How well do first-principles methods describe C9H3N3 (C2/c)?

Volume
- calculated, r²SCAN+rVV10: 12.74 Å³/atom
- lab: 13.50 Å³/atom (153 K, diffraction)